First-principles data

1. In$_{5}$Ga$_{2}$As$_{7}$ (space group R3m), V$_\text{As}$[0] defect (site 3 of 7), calculated in a cell of 42 atoms: TM (remark: doubtful: the moment doesn't fit the electron count, so bands are partly filled on this k-mesh) total magnetic moment per cell 0.555 Bohr magnetons, largest local magnetic moment (spin contribution) 0.063 Bohr magnetons
2. NiAu2Zn (space group P4/mmm), neutral Ni-on-Au antisite, 32-atom cell: r2SCAN+rVV10 electronic density of states near the Fermi level (within about 0.4 eV) 0.489 states/eV per atom
3. Sn$_{2}$MgO$_{3}$ (space group Pmn2$_{1}$): HSE06 volumetric mass density 4.402 g/cm^3, mean NN distance 1.989 angstrom, cell length a 3.321 angstrom, b lattice parameter 4.932 angstrom, lattice parameter c 14.26 angstrom, mean interatomic distance between magnesium and its 3 nearest neighbouring atoms 1.913 angstrom
4. SnSiGe$_{2}$ (space group P3m1), V$_\text{Ge}$[0] defect (next to 3 Ge and 1 Sn), 32 atoms per supercell, pure elements as reference: r2SCAN+rVV10 (remark: doubtful: it includes the strain energy of another functional's geometry) E$_{f}$ 2.56 eV
5. Au$_{3}$Ag$_{4}$In$_{2}$(001) slab (space group C2/m), 8.2 Å thick film: HSEsol+SOC (remark: doubtful: it includes the strain energy of another functional's geometry) γ$_{surf}$ 1.19 J m-2
6. LaMn$_{4}$Se$_{8}$ (space group R$\bar{3}$m), V$_\text{Mn}$[0] defect (site 2 of 2), 26 atoms per supercell, pure elements as reference: MACE-MPA-0 (machine-learned potential) E$_{f}$ 2.51 eV
7. AlGa$_{3}$Se$_{6}$ (space group Cm): PET-MAD-S 1.6 (machine-learned potential) volume per atom 27.9 A^3/atom
8. NbRu3Ge2 (space group P4/mmm): rev-vdW-DF2 electronic density of states near the Fermi level (within about 0.2 eV) 0.570 states/eV per atom
9. MoCoNi2 (space group I4/mmm), (100) surface, 7.0 Å film: PET-OMat-S (machine-learned potential) γ$_{surf}$ 2.67 J m-2
10. Ag$_{2}$Ga$_{2}$STe$_{3}$ (space group C2), P$_\text{Te}$ defect (site 1 of 2), substitution level 1/12: HISS theoretical largest energy gap near the Fermi level 0.932 eV, theoretical ε(lowest unoccupied) − ε(highest occupied) 0.685 eV, total magnetic moment per cell 1 Bohr magnetons, largest local magnetic moment (spin contribution) 0.359 Bohr magnetons
11. In$_{3}$GaAl$_{3}$N$_{7}$ (space group Cm), O$_\text{N}$ defect (site 7 of 7), substitution level 1/21: HSE06 theoretical largest energy gap near the Fermi level 1.762 eV, theoretical ε(lowest unoccupied) − ε(highest occupied) 0.000 eV
12. NbPdGe (space group P$\bar{6}$2m), Nb$_\text{Ge}$[0] defect (next to 3 Nb and 6 Pd), calculated in a cell of 27 atoms: HSE06 (remark: doubtful: the average over energy may be far from the value at the Fermi level itself, and can even change the other way) electronic density of states near the Fermi level (within about 0.4 eV) 0.509 states/eV per atom
13. NaPS3 (space group P21/m), As substituting for S (site 3 of 5), 1 in 24: r2SCAN+D3(BJ) total magnetic moment per cell 1 Bohr magnetons, largest local magnetic moment (spin contribution) 0.331 Bohr magnetons
14. Ni$_{2}$InTaO$_{6}$ (space group R3), N$_\text{O}$ defect (site 1 of 2), substitution level 1/24: HSE06 cell length a 5.198 angstrom, lattice parameter c 14.19 angstrom, average distance from the impurity site to the 4 nearest atoms 2.064 angstrom, per-atom volume change ΔV/V$_{0}$ 0.187 %
15. La$_{7}$In (space group Fm$\bar{3}$m), V$_\text{In}$[0] defect, 32-atom supercell, La-rich conditions: LDA (remark: doubtful: it includes the strain energy of another functional's geometry) E$_{f}$ 0.99 eV
16. NbAu$_{5}$ (space group P2/m): PBEsol Debye temperature from elastic constants 186.4 K
17. Y$_{2}$IrNi$_{3}$As$_{4}$ (space group P$\bar{4}$m2), Ir$_\text{i}$[0] defect, 30 atoms per supercell, pure elements as reference: PBEsol (remark: doubtful: a label or description may not fit the structure that was computed) E$_{f}$ 2.18 eV
18. RbAg$_{3}$Se$_{2}$ (space group C2/m): PBEsol electronic density of states near the Fermi level (within about 0.4 eV) 0.119 states/eV per atom
19. Al3Ga3S6Te2Se (space group Cm): PBEsol theoretical bandgap 0.19 eV
20. TlGaF6 (space group R-3), Hg substituting for Tl, 1 in 4: PBEsol total magnetic moment per cell 1 Bohr magnetons, largest local magnetic moment (spin contribution) 0.293 Bohr magnetons
21. YScInN$_{3}$ (space group C2), Pb$_\text{In}$ defect (site 1 of 2), substitution level 1/6: r2SCAN+rVV10 ΔE$_{sub}$ 2.40 eV
22. rutile SnO2 (space group P42/mnm): r2SCANh theoretical largest energy gap near the Fermi level 2.628 eV, theoretical ε(lowest unoccupied) − ε(highest occupied) 2.628 eV; vs measured: band gap 3.8 eV (rutile, powder, UV-vis-NIR diffuse reflectance)
23. Ca$_{3}$RhCu(001) slab (space group Pmmn), 19.4 Å thick film: r2SCAN+SOC theoretical bandgap 0.00 eV
24. CsRb3Pt2Bi4 (space group Amm2): HSE06 mean interatomic distance between rubidium and its 2 nearest neighbouring atoms 3.498 angstrom
25. Ca3Cu8Ga3 (space group P-1), Sc substituting for Ca (15-fold site), 1 in 6: HSE06 electronic density of states near the Fermi level (within about 0.4 eV) 0.346 states/eV per atom
26. Nb$_{2}$MoN$_{3}$ (space group P$\bar{6}$m2), V$_\text{Mo}$[0] defect, 48 atoms per supercell, pure elements as reference: TM (remark: doubtful: it includes the strain energy of another functional's geometry) E$_{f}$ -0.49 eV
27. Y$_{2}$Nb$_{2}$C$_{3}$ (space group P$\bar{1}$): r2SCAN+D3(BJ) electronic density of states near the Fermi level (within about 0.4 eV) 0.417 states/eV per atom
28. BaFe$_{2}$H$_{6}$(10$\bar{1}$1) slab (space group P6/mmm), 12.3 Å thick film: GAM magnetic moment 0.60 μB/atom
29. Sr$_{3}$Rh$_{8}$B$_{6}$ (space group Fmmm), Ga$_\text{B}$ defect (5-fold site), substitution level 1/12: r2SCAN+SOC electronic density of states near the Fermi level (within about 0.4 eV) 0.270 states/eV per atom
30. BaGaSbF (space group P4/nmm), V$_\text{F}$[0] defect, 32 atoms per supercell, pure elements as reference: PBEsol E$_{f}$ 5.70 eV
31. CdSnZn$_{2}$Te$_{4}$ (space group I$\bar{4}$): HSE06 theoretical largest energy gap near the Fermi level 0.919 eV, theoretical ε(lowest unoccupied) − ε(highest occupied) 0.919 eV
32. Au$_{3}$VSe$_{4}$ (space group P$\bar{4}$3m): SCAN+rVV10 average electron effective mass 0.54 m0